Computed values

Calculations on C4Cl3CoO4Si (space group R3, no. 146) with r²SCAN+D3(BJ) yield a cell volume per atom of 18.8 Å3/atom. With MACE-MPA-0 (machine-learned potential), we obtain for Mg7Ga (space group P-6m2) an enthalpy of formation of -0.03 eV atom⁻¹. Calculations on γ-ZrH ((001) plane strained biaxially by -0.8%) with PET-MAD-S 1.6 (machine-learned potential) (remark: without LO-TO splitting) yield a top zone-centre optical mode of 1460 cm-1. Calculations on InAlTeO2 (space group Cm, no. 8) with HSE12s yield a theoretical band gap of 0.00 eV. Calculations on Ge2PN3 (space group P21) with hybrid DFT (HSE06) yield a theoretical band gap of 1.84 eV. With TPSS, we obtain for C10H8Br2F2N2Pt (space group P-1) (at 0.5 GPa) a theoretical band gap of 2.23 eV. Calculations on Cd2HfTiO6 (space group R3) (+3% uniaxial strain along [0001]) with N12 yield a cell volume per atom of 12.5 Å3/atom. Calculations on Sc5BSn3 (space group P63/mcm) with DFT (PBEsol) yield a DOS within ~0.4 eV of E_F of 0.772 states/eV per atom. Calculations on Zn3InAlSe6 (space group R3, no. 146) ((0001) plane strained biaxially by +1.5%) with hybrid DFT (HSE06) yield a theoretical minimum vertical band gap of 2.239 eV, a median optical excitation energy of 6.424 eV, an E_strained − E_unstrained of 2.854 meV atom⁻¹ and a half-trace of the in-plane stress tensor (compression negative) of 1.260 GPa. Calculations on In2AlN3 (space group P3m1) with DFT (LDA) yield a conduction-band effective mass of 0.08 m₀. Calculations on Ti2MoRuN4 (space group P-6m2, no. 187) with DFT (r2SCAN) yield a lattice constant a of 2.884 Å, a unit-cell edge length c of 10.98 Å, a volumetric mass density of 7.322 g/cm^3 and an avg. NN distance r_NN of 2.090 Å. Calculations on Sr2AgHgBi2 (space group P3m1) (+1.5% biaxial strain in the (0001) plane) with DFT (PBEsol) yield a cell volume per atom of 30.3 Å3/atom. Calculations on Ti4PbSiN2 (space group P-6m2) with PET-OMat-S (machine-learned potential) yield an elastic stiffness c44 of 81.48 GPa, a ν_VRH of 0.289, a longitudinal wave velocity of the polycrystalline aggregate of 5.985 km/s, a transverse wave speed c_T in a polycrystalline solid of 3.260 km/s and an elastic-constant Debye temperature T_D of 450.9 K. With PET-OMAD-S (machine-learned potential), we obtain for Sc4In3N7 (space group I4/mmm, no. 139) (at 12 gigapascals) a cell volume per atom of 11.1 Å3/atom. With DFT (r2SCAN), we obtain for MnGa2BiO8 (space group Cmmm, no. 65) (in the unit cell of MnGa2SbO8) a DOS within ~0.4 eV of E_F of 0.210 states/eV per atom, a spin polarization near E_F of 85.57 % and a maximum atom-resolved spin moment of 2.337 Bohr magnetons. With DFT (PBEsol), we obtain for Fe4Co4PtNi (space group Amm2, no. 38) (ε_[001] = -4.5%, uniaxial) a lattice constant a of 3.586 Å, a b-axis lattice constant of 3.635 Å, a unit-cell edge length c of 17.07 Å, a volumetric mass density of 10.64 g/cm^3, an avg. NN distance r_NN of 2.452 Å and a shortest Fe nearest-neighbour distance of 2.416 Å. With DFT (PBEsol), we obtain for Hg2CdTe3 (space group I4/mmm, no. 139) an enthalpy of formation of -0.13 eV atom⁻¹. With hybrid DFT (HSE06), we obtain for Si5S6 (space group C2/m, no. 12) (remark: doubtful: it includes the strain energy of another functional's geometry) an enthalpy of formation of -0.02 eV atom⁻¹. With DFT (PBEsol), we obtain for Ru3CoCu6Al2 (space group Cm, no. 8) (ε_[010] = +1.5%, uniaxial) a magnetic moment of 0.17 μB/atom. Calculations on CaZnO2 (space group Pmmn) (-2.4% biaxial strain in the (001) plane) with vdW-DF2 yield a theoretical band gap of 2.94 eV. With GLLB-SC, we obtain for C8H6S2 (space group P21/c) (+2.4% shear strain between [001] and [010]) a theoretical band gap of 3.74 eV. With hybrid DFT (HSE06), we obtain for RaP2O6 (space group P-31m, no. 162) (in the unit cell of RaAs2O6) an elastic stiffness c33 of 141.6 GPa, an elastic stiffness c44 of 39.41 GPa, a ν_VRH of 0.185, a longitudinal wave velocity of the polycrystalline aggregate of 5.608 km/s, a transverse wave speed c_T in a polycrystalline solid of 3.486 km/s and an elastic-constant Debye temperature T_D of 475.1 K. With DFT (PBEsol), we obtain for BaVAs2O8 (space group C2/m) (+1% biaxial strain in the (001) plane) a cell volume per atom of 14.6 Å3/atom. Experimentally, unstrained BaVAs2O8 (P21/c) has a volume of 13.99 Å³/atom (diffraction). Calculations on TiNi4Al5 (space group P4/mmm, no. 123) with TM yield a DOS within ~0.2 eV of E_F of 0.503 states/eV per atom.